* Cu2InScO4 in P-3m1, lattice parameters set to Cu2InAlO4 values: HSEsol calculated min. direct gap 3.200 eV
* CsRbGe2I6 in P4/mmm: HSE06@PBE calculated min. direct gap 0.688 eV
* SnS, sheet, +0.75% biaxial strain in its plane: DFT (PBEsol) calculated min. direct gap 1.284 eV
* rutile GeO2 in P42/mnm, -0.75% uniaxial strain along [001]: HSE06@PBE calculated min. direct gap 3.506 eV [experiment: unstrained GeO2 (rutile, P42/mnm): optical gap 5.35 eV (direct-allowed transition)]
* Zr2GeSiO8 in I-4, under biaxial strain of -3% in the (001) plane, other dimensions fixed: DFT (PBEsol) calculated min. direct gap 4.614 eV
* MgTiO3 in P4mm, lattice parameters set to MgHfO3 values: r²SCANh calculated min. direct gap 4.517 eV [experiment: unstrained MgTiO3 (R-3): band gap 3.7 eV (298 K)]
* Ga4PAs3 in R3m: GW (G0W0@PBE) calculated min. direct gap 1.279 eV [experiment: Ga4PAs3 (alloy, F-43m): band gap 1.72 eV (film, photoluminescence)]
* half-Heusler TiCoSb in F-43m, under 4 GPa: r²SCAN+rVV10 calculated min. direct gap 1.986 eV
* Zn3S2Se in P3m1, (11-20) in-plane biaxial strain of -1.2%: GW (G0W0@PBEsol) calculated min. direct gap 2.328 eV
* Mg2CdSn5O8 in Pm, under 6 GPa: HSEsol calculated min. direct gap 1.428 eV
* CaTe in P63/mmc: DFT (r2SCAN) calculated min. direct gap 2.904 eV
* Sr3HfZr2O9 in P4/mmm, lattice parameters set to Sr3HfTi2O9 values: hybrid DFT (HSE06) calculated min. direct gap 5.374 eV
* YScAlN3 in P3m1: DFT (PBEsol) calculated min. direct gap 1.346 eV
* In3AlP4 in Cm: vdW-DF-cx calculated min. direct gap 1.059 eV [experiment: In3AlP4 (alloy, P63mc): band gap 2.05 eV (nanostructure, 300 K, cathodoluminescence)]
* LaLuAl2O6 in I-42m: DFT (PBE) calculated min. direct gap 3.881 eV
* KBe2BO3F2 in R32, ε = +1.6% along [11-20], all other strain components zero: HSE06@PBE calculated min. direct gap 7.982 eV [experiment: unstrained KBe2BO3F2 (R32): optical gap 8.43 eV (UV absorption edge)]
* Hf3TiO8 in C222: hybrid DFT (HSE06) calculated min. direct gap 4.602 eV
* LiF in I4/mmm: r²SCAN+D3(BJ) calculated min. direct gap 8.395 eV [experiment: LiF (Fm-3m): band gap 13.7 eV (single crystal, optical absorption)]
* Sn2SiGeO8 in Immm, +1% biaxial strain in the (001) plane: PBE0@PBE calculated min. direct gap 3.325 eV
* 4H-SiC, -2.4% strain applied along the [0001] axis: hybrid DFT (HSE06) calculated min. direct gap 4.530 eV [experiment: unstrained SiC (3C, F-43m): smallest direct gap 6.0 eV (298 K)]
* SiGe in P-6m2: DFT (r2SCAN) calculated min. direct gap 0.824 eV
* ZrTi3O8 in P1: DFT (PBEsol) calculated min. direct gap 2.569 eV
* I-AuBr in I41/amd, +3% biaxial strain in the (001) plane: r²SCANh calculated min. direct gap 2.712 eV
* layered LiCoO2: revPBE calculated min. direct gap 1.062 eV